DFT results

Within vdW-DF3-opt2, AlInTi2 [P4/mmm] (+1.6% biaxial strain in the (100) plane, other dimensions held) is found to have a D(E) averaged from about 0.2 eV below to about 0.2 eV above EF of 0.846 states/eV per atom and a mean carrier speed at the Fermi energy of 3.073 10⁵ m/s. Within r²SCAN, CaNiO2 [P4/mmm] is found to have a spin polarization around the Fermi energy of -56.38 %. TiLa2N2Se2 [I4/mmm] was studied in r²SCAN, where its a-axis lattice constant equals 4.131 angstrom, its c lattice constant equals 15.47 angstrom, its density equals 6.436 g cm⁻³ and its mean nearest-neighbour distance equals 2.425 angstrom. scheelite-type yttrium vanadate (-2.4% biaxial strain in the (100) plane) was studied in r²SCAN (remark: doubtful), where its conduction-band effective mass equals 3.31 m_0. Within r²SCAN, AlGa4In2P7 [R3m] is found to have a conduction-band effective mass of 0.17 m_0. Within PBEsol+U, In2Ti2O7 [C2/m] is found to have a mean atomic volume of 14.0 Å³ per atom. Experiment gives Sc2O3 (Ia-3) a volume of 11.89 Å³/atom (296 K, diffraction). Gd2S3-type Sc2O3 [Pnma] was studied in HSE06, where its mean atomic volume equals 10.3 Å³ per atom. Within r²SCAN, Al7Ni3Pt2Rh2 [P4/mmm] is found to have an enthalpy of formation of -0.90 eV/atom. Within MS2, GaZnTi6 [Pm-3] (remark: doubtful: it includes the strain energy of another functional's geometry) is found to have an enthalpy of formation of -0.22 eV/atom. FeCaOS [Cmc21] was studied in r²SCAN, where its maximum local spin moment equals 3.380 Bohr magnetons. SnCr2NiO6 [R3] (+1.5% biaxial strain in the (11-20) plane) was studied in r²SCAN, where its mean atomic volume equals 10.6 Å³ per atom. Pt3PdSe8 [R-3] (+2.4% biaxial strain in the (0001) plane, other dimensions held) was studied in GFN1-xTB (tight binding), where its D(E) averaged from about 0.4 eV below to about 0.4 eV above EF equals 0.502 states/eV per atom, its energy difference ΔE with respect to the unstrained lattice equals 15.88 meV per atom and its mean in-plane stress σ∥ (positive = tensile) equals 4.932 GPa. Pb4Mg3S7 [R-3m] (at 1.5 GPa) was studied in r²SCAN, where its mean atomic volume equals 22.1 Å³ per atom. Within PET-OMat-S (machine-learned potential), Sn2Co3Ti2 [R3m] is found to have a mean atomic volume of 15.4 Å³ per atom. Within PBEsol+DMFT, Ru2N [I41/amd] is found to have a largest long-lived d-shell local moment in the paramagnetic state of 0.246 Bohr magnetons, a maximum equal-time d-shell moment of 1.613 Bohr magnetons and a QP mass enhancement of 1.296. Zr3LiO6 [Cm] was studied in SCAN, where its D(E) averaged from about 0.2 eV below to about 0.2 eV above EF equals 0.359 states/eV per atom. Within r²SCAN, MnHf2 [I4/mmm] is found to have a Debye temperature ΘD from the average sound velocity of 257.3 K. Within HSE06, Sr2ZrO2Se2 [I4/mmm] is found to have a mean atomic volume of 20.5 Å³ per atom. Within HSE06, VBa2O4 [I4/mmm] is found to have an enthalpy of formation of -2.82 eV/atom. Tl4SrBaS4 [P2/m] was studied in N12 (remark: doubtful), where its conduction-band effective mass equals 0.37 m_0. InGa3SbAs3 [P1] (on the lattice of InAl3SbAs3) was studied in r²SCAN, where its mean nearest-neighbour distance equals 2.504 angstrom and its average of the 4 shortest interatomic distances from the Ga site equals 2.530 angstrom. Within r²SCAN, NiCo6Ge2Si2 [P3m1] is found to have an a-axis lattice constant of 3.886 angstrom, a c lattice constant of 9.745 angstrom, a density of 7.998 g cm⁻³ and a mean nearest-neighbour distance of 2.332 angstrom. PdIr [I41/amd] (on the lattice of IrNi) was studied in r²SCAN, where its compression modulus equals 585 GPa. Within GW (G0W0@r2SCAN), C34H44 [P-1] (at 3 GPa) is found to have a computed lowest direct band-gap energy E_dir of 2.887 eV.